We ran DFT-PBEsol on the cobalt platinum silicide CoPtSi2 [No. 4] and found that its density ρ is 10.36 g/cm³, its ⟨d_NN⟩ is 2.352 Å, its length of lattice vector a is 4.551 Å, its b is 4.639 Å, its lattice constant c is 4.712 Å and its conventional unit cell angle β is 91.46 degrees.

When a sheet of Mo2SSe3 (+4% uniaxial strain along a shortest lattice vector) is calculated with RPBE (remark: doubtful), the valence band maximum below the vacuum level is 5.21 eV.

When the titanium tungsten niobium carbide TiW2NbC4 [No. 25] is calculated with WC, the calculated E_gap is 0.00 eV.

We ran DFT (LDA) on Hf4PtSi3 [Pm] (+3% biaxial strain in the (001) plane) and found that its near-Fermi-level density of states (DOS, window half-width ≈ 0.2 eV) is 0.611 states/eV per atom.

We ran DFT-PBEsol on B1 C2 N1 [No. 17] (+2% strain along [001], no Poisson relaxation) and found that its elastic strain energy is 6.064 meV/atom and its axial stress under uniaxial loading (tensile positive) is 17.06 GPa.

We ran BLYP on Ge1 Se1 Sn2 Te2 [No. 164] and found that its formation energy from the elements is -0.23 eV/atom.

We ran PET-OMat-S (machine-learned potential) on perovskite potassium tantalate (-3% biaxial strain parallel to (001)) and found that its elastic strain energy is 37.25 meV/atom and its mean in-plane stress (negative in compression) is -16.40 GPa.

When the indium aluminum zinc oxide InAlZnO4 [No. 160] is calculated with DFT-PBE, the length of lattice vector a is 3.295 Å, the lattice constant c is 25.96 Å, the density ρ is 5.537 g/cm³, the ⟨d_NN⟩ is 1.969 Å, the distance from aluminum to the closest atom in its first coordination shell is 1.894 Å and the largest Al–ligand distance in the first coordination shell is 1.902 Å.

As measured, unstrained InN (P63mc) has a volume of 15.39 Å³/atom (diffraction). We ran GFN1-xTB (tight binding) on InN [F-43m] (-1.6% biaxial strain in the (001) plane) and found that its atomic volume is 17.2 Å3/atom.

We ran rev-vdW-DF2 on IrTe2 [P-3m1] and found that its DOS at E_F is 0.657 states/eV per atom and its avg. Fermi velocity v_F is 5.247 10⁵ m/s.

We ran DFT (LDA) on the bismuth scandium aluminum oxide Bi2ScAlO6 [No. 187] and found that its formation energy from the elements is -2.47 eV/atom.

Experimentally, Ta (Im-3m) at ambient pressure has a volume of 18.01 Å³/atom (diffraction). We ran DFT-PBE on α-tantalum (pressure: 20 GPa) and found that its atomic volume is 16.7 Å3/atom.

We ran DFT (LDA) on the cesium thallium iron fluoride Cs2TlFeF6 [No. 225] ([110], [001] shear strain component = +2.25%) and found that its ⟨d_NN⟩ is 2.232 Å, its distance from iron to the closest atom in its first coordination shell is 1.923 Å and its largest Fe–ligand distance in the first coordination shell is 1.923 Å.

When hcp cobalt ((0001) plane strained biaxially by -4.5%, remaining dimensions unchanged) is calculated with MEAM (force field) (remark: without LO-TO splitting), the highest-frequency Γ mode without LO–TO splitting is 305 1/cm.

When unstrained SnO (P4/nmm) is measured, the band gap is 0.7 eV (indirect, optical absorption). We ran PBE+D3(BJ) on tin monoxide [No. 31] ([001], [100] shear strain component = +0.75%) and found that its calculated E_gap is 1.26 eV.

When SiWO5 [Pm] is calculated with DFT-PBEsol, the length of lattice vector a is 5.004 Å, the b is 3.259 Å, the lattice constant c is 6.283 Å, the density ρ is 5.117 g/cm³, the ⟨d_NN⟩ is 1.740 Å and the conventional unit cell angle β is 112.4 degrees.